First-principles data

Task: estimate the r2SCAN result for cubic NbO₂ in Pa-3, No. 205 (keeping the RuO₂ lattice).
Answer: calculated electronic band gap 0.00 eV
In the lab, unstrained NbO2 (I41/a) shows a band gap of 0.88 eV.

Q: What does PBEsol give for YZn2Si2 in P-3m1?
A: The calculated electronic band gap is 0.00 eV.

Q: What does PBEsol give for orthorhombic Pd₄AuCuSn₂ in Amm2, No. 38?
A: The enthalpy of formation is -0.38 eV/atom.

Q: What does PBE give for VNi2AlO6 in R3?
A: The V/N is 9.5 A^3/atom.

Q: What does PBE give for monoclinic TaNb₂P₃ in C2, No. 5 (remark: doubtful: it includes the strain energy of another functional's geometry)?
A: The enthalpy of formation is -1.00 eV/atom.

Task: estimate the PBEsol result for orthorhombic ordered Ba₀.₅Sr₀.₅Al₄ in Cmmm, No. 65.
Answer: V/N 22.4 A^3/atom

Task: estimate the PBE result for cubic Cs₃AlF₆ (+1% axial strain in the [111] direction).
Answer: V/N 21.0 A^3/atom
Measurements on unstrained Cs3AlF6 (Fm-3m) find a volume of 20.26 Å³/atom (diffraction).

Q: What does AM05 give for rhombohedral YGaAl₂O₆ in R32, No. 155 (remark: doubtful)?
A: The direction-averaged hole mass mh (harmonic mean) is 0.810 m0.

Q: What does PBE+D3(BJ) give for trigonal NbSSe in P-3m1, No. 164?
A: The average DOS within approximately ±0.2 eV of the Fermi level is 0.886 states/eV per atom.

Task: estimate the LDA result for monoclinic ordered Sn₀.₅Si₀.₅O₂ in C2, No. 5 (ε_biax = +1% in the (010) plane).
Answer: V/N 17.5 A^3/atom

Task: estimate the MACE-MPA-0 (machine-learned potential) result for rhombohedral ordered In₀.₈Al₀.₂N in R3m, No. 160.
Answer: enthalpy of formation -0.18 eV/atom

Task: estimate the PBE result for orthorhombic Na₃LiBrCl₃ in Ima2, No. 46.
Answer: V/N 29.1 A^3/atom

Q: What does AM05 give for hexagonal AgRu in P-6m2, No. 187?
A: The net spin moment is 0.00 μB/atom.

Q: What does r2SCAN give for rhombohedral NaBiO₃ in R-3c, No. 167?
A: The enthalpy of formation is -1.22 eV/atom.

Q: What does MACE-MPA-0 (machine-learned potential) give for monoclinic Cs₂Na₂Sb₂O₅ in Cm, No. 8?
A: The enthalpy of formation is -1.59 eV/atom.

Q: What does PBEsol give for orthorhombic MnFeNi₂ in Imm2, No. 44 (ε_biax = +1% in the (001) plane)?
A: The d_max from Mn to its first coordination shell is 2.495 Å and the ε⊥ (normal to the (001) plane) is -1.062 %.